r2SCAN meta-GGA predicts that Cu2 S2 Se1 Si1 [Imm2] (remark: without LO-TO splitting) has a highest-frequency Γ mode without LO–TO splitting of 542 cm-1. revTPSS predicts that Al1 Ca2 Pd3 [R-3m] (remark: doubtful: it includes the strain energy of another functional's geometry) has an enthalpy of formation of -0.73 eV atom⁻¹. DD-PBE0 gives Be1 Cd1 S1 Se1 [Pmn21] a theoretical bandgap energy of 3.22 eV. r2SCAN meta-GGA predicts that C1 Ge1 Si2 [Fmm2] (-1.6% uniaxial strain parallel to [001]) has a distance from silicon to the furthest atom in its first coordination sphere of 1.921 Å and an average strain perpendicular to the loading direction of 0.382 %. r2SCAN meta-GGA gives Ir2 Pb1 Sc1 [Fm-3m] a net spin moment of 0.26 μB per atom. r2SCAN meta-GGA gives Hg2 Se1 Te2 Zn1 [I-4m2] a lowest optical-branch frequency at the BZ center (negative for an imaginary mode) of 20.78 cm-1. r2SCAN meta-GGA predicts that Hg3 S2 Se1 [Pmn21] has an average volume per atom of 27.2 Å3/atom. TM predicts that Ag1 In1 Ir1 Zr1 [F-43m] has a theoretical bandgap energy of 0.00 eV. PET-OMat-S (machine-learned potential) gives Al7 Ni1 [C2/m] an average volume per atom of 15.2 Å3/atom. RPA@r2SCAN predicts that ordered VNiGe0.5Si0.5 [P4mm] has an enthalpy of formation of -0.38 eV atom⁻¹. DFT (PBEsol) gives Ca2 N1 Ni1 Pt1 [P4/mmm] a theoretical density of 6.840 g/cm^3, an average nearest-neighbor distance ⟨dNN⟩ of 2.285 Å, a lattice parameter a of 4.918 Å, a unit cell dimension c of 3.492 Å and a mean Ni-site bond distance (CN = 2) of 1.746 Å. optB88-vdW predicts that stannite-type Cu2ZnSnS4 has an average volume per atom of 20.8 Å3/atom. Measurements on Cu2ZnSnS4 (I-4) find a volume of 20.02 Å³/atom (293 K, diffraction). DSH predicts that 1T-HfS2 [P-3m1] (+3% uniaxial strain along [1-100], other dimensions held) has a theoretical bandgap energy of 1.99 eV. In the lab, unstrained HfS2 (P-3m1) shows a band gap of 1.9 eV. DFT (PBEsol) gives Cr1 Mo1 Pt4 [P4/mmm] a density of states within about 0.4 eV of the Fermi energy of 0.862 states/eV per atom and a highest zone-center phonon frequency of the computed cell of 287.6 cm-1. DFT (PBEsol) gives full-Heusler TiFe2Ge [Fm-3m] a lowest optical-branch frequency at the BZ center (negative for an imaginary mode) of 246.8 cm-1. DFT-LDA gives rock salt ScSe (biaxial ε∥ = -2%, (001) plane) (remark: without LO-TO splitting) a highest-frequency Γ mode without LO–TO splitting of 290 cm-1.